Simulation summary

| Formula | Symmetry | Case | lab value | Theory | Remark | Highest-frequency Γ mode without LO–TO splitting [cm⁻¹] |
|---|---|---|---|---|---|---|
| Ni2CuIn | I4/mmm | - | - | SevenNet-0 (machine-learned potential) | without LO-TO splitting | 231 |
| In2Ga2As3Sb | P3m1, no. 156 | - | - | GGA-PBEsol | without LO-TO splitting | 245 |
| AlTaO4 | F-43m | - | - | PBE0-1/3 | without LO-TO splitting | 1099 |
| cesium cadmium thallium fluoride (CsCdTlF4) | I4mm, no. 107 | - | - | vdW-DF-cx | without LO-TO splitting | 418 |
| vanadium germanide (V7Ge) | Pm-3, no. 200 | - | - | GGA-PBEsol | without LO-TO splitting | 318 |
| Au2CdHfSe2Te2 | Fmm2, no. 42 | in the Ag2CdHfSe2Te2 lattice | - | GGA-PBEsol | without LO-TO splitting | 220 |
| platinum germanide (Pt2Ge) | I4/mmm, no. 139 | - | - | r²SCAN | without LO-TO splitting | 224 |
| Pb4SSe3 | P4/mmm, no. 123 | - | - | GGA-PBEsol | without LO-TO splitting | 173 |
| YNiB2 | Amm2 | at 6 GPa | - | MACE-MPA-0 (machine-learned potential) | without LO-TO splitting | 945 |
| Mg3ZnO | Pm-3m | - | - | r²SCAN | without LO-TO splitting | 401 |
| ReO3-type TiF3 | - | - | - | optB88-vdW | without LO-TO splitting | 545 |
| Ta2CoAl3 intermetallic | R-3m, no. 166 | under uniaxial strain of -0.5% in the [11-20] direction | - | GGA-PBEsol | without LO-TO splitting | 557 |
| Sr2RuBO6 | Fm-3m | - | - | GGA-PBEsol | not the ground state; doubtful; without LO-TO splitting | 740 |
| YTl2BiSeS3 | Pm | - | - | GGA-PBEsol | without LO-TO splitting | 245 |
| CsSnF2Br | Cm | - | - | SOGGA | without LO-TO splitting | 379 |
| magnesium cadmium zinc oxide (MgCd2Zn4O7) | Cm, no. 8 | +1% biaxial strain parallel to (001) | - | r²SCAN | without LO-TO splitting | 559 |
| Ga4Al4P3As5 | Cm | - | - | GFN1-xTB (tight binding) | without LO-TO splitting | 394 |
| Sr6SnSiNF | F-43m, no. 216 | - | - | HSE | without LO-TO splitting | 395 |
| Zn7S3Te4 | Imm2, no. 44 | +1.5% shear deformation between [001] and [100] | - | PET-OMat-S (machine-learned potential) | without LO-TO splitting | 306 |
| Al4P3Sb | Amm2, no. 38 | - | - | GGA-PBEsol | without LO-TO splitting | 427 |
| TaWS3Te | P3m1, no. 156 | - | - | r²SCAN+D3(BJ) | without LO-TO splitting | 399 |
| pyrite-type SiN2 | - | under uniaxial strain of -1% in the [111] direction | - | GGA-PBEsol | without LO-TO splitting | 1039 |
| In4SbPBi2 | I-4, no. 82 | +3% biaxial strain parallel to (001) | - | vdW-DF3-opt2 | without LO-TO splitting | 266 |
| zinc vanadium oxide (ZnV2O6) | Amm2, no. 38 | - | ZnV2O6 (C2/m): highest zone-centre phonon 914 cm⁻¹ (powder, Raman) | GGA-PBEsol | without LO-TO splitting | 1063 |
| SrAgO2 | P4/mmm | +1.6% uniaxial strain along [001] | - | HSE | without LO-TO splitting | 561 |
| B4NP2As | Pm | - | - | r²SCAN | without LO-TO splitting | 888 |
| MgPtPdGa intermetallic | Pmmm, no. 47 | - | - | MACE-MPA-0 (machine-learned potential) | without LO-TO splitting | 269 |
| AuPdSn intermetallic | F-43m, no. 216 | - | - | DFT-LDA | without LO-TO splitting | 172 |
| rubidium zirconium chloride (Rb2ZrCl6) | R-3, no. 148 | +1.2% biaxial strain parallel to (11-20) | - | rVV10 | without LO-TO splitting | 320 |
| BaSiP2O8 | C2/m, no. 12 | P = 3 GPa | - | r²SCAN | without LO-TO splitting | 1225 |
| zinc cadmium sulfide (Zn3CdS4) | Amm2, no. 38 | - | - | Stillinger-Weber (force field) | without LO-TO splitting | 573 |
| MgZn3Zr4Rh4 intermetallic | I4mm, no. 107 | - | - | GGA-PBEsol | without LO-TO splitting | 318 |